When Na2MnI4 (sodium manganese iodide) (I-42m) is calculated with r2SCAN meta-GGA, the formation energy per atom is -1.14 eV per atom.
When CrNiSb2 (chromium nickel antimonide) (P-3m1) is calculated with r2SCAN meta-GGA, the atomic volume is 19.2 Å^3/atom.
When Cs2MoO4 (cesium molybdenum oxide) (Fddd) is calculated with HSE06 hybrid DFT, the magnetization M is 0.00 μ_B/atom.
When ZrMn2Si2 (zirconium manganese silicide) (I4/mmm) is calculated with GGA-PBE, the atomic volume is 14.5 Å^3/atom.
We ran r2SCAN linear response, Monte Carlo on CsFeO2 (cesium iron oxide) (P2_12_12_1) (transition: Néel) and found that its Néel temperature from linear-response theory is 1054 K.
When TiH3 (Pnnm) is calculated with r2SCAN meta-GGA, the formation energy per atom is -0.24 eV per atom.
When In2SiSe4 (I222) is calculated with r2SCAN+rVV10, the ρ_calc is 4.73 g cm⁻³, the E_hull (compound itself excluded from the hull) is 99 meV atom⁻¹ and the cohesive energy is 3.52 eV per atom.
We ran AFQMC on the volume (against r2SCAN) on Al2CdGeN4 (Pmn2_1) and found that its volume correction ΔV/V from AFQMC is 0.5 %.
Experimentally, FeRh (Pm-3m) has a volume of 13.41 Å³/atom (diffraction). We ran r2SCAN meta-GGA on B2 FeRh (Pm-3m) and found that its atomic volume is 13.4 Å^3/atom.
We ran r2SCAN+rVV10 on Bi2Sc2Hf3S12 (P1) and found that its ρ_calc is 5.27 g cm⁻³ and its cohesive energy is 5.22 eV per atom.
We ran r2SCAN meta-GGA on Li2ReO3 (lithium rhenium oxide) (C2/c) and found that its maximum local magnetic moment is 0.70 Bohr magnetons, its saturation magnetisation μ_0M_s is 0.00 T and its energy gain of the FM state over the most stable alternative spin configuration is -92 meV per magnetic atom.
When CuHgInI6 (copper mercury indium iodide) (C2) is calculated with r2SCAN+rVV10, the formation energy per atom is -0.39 eV per atom.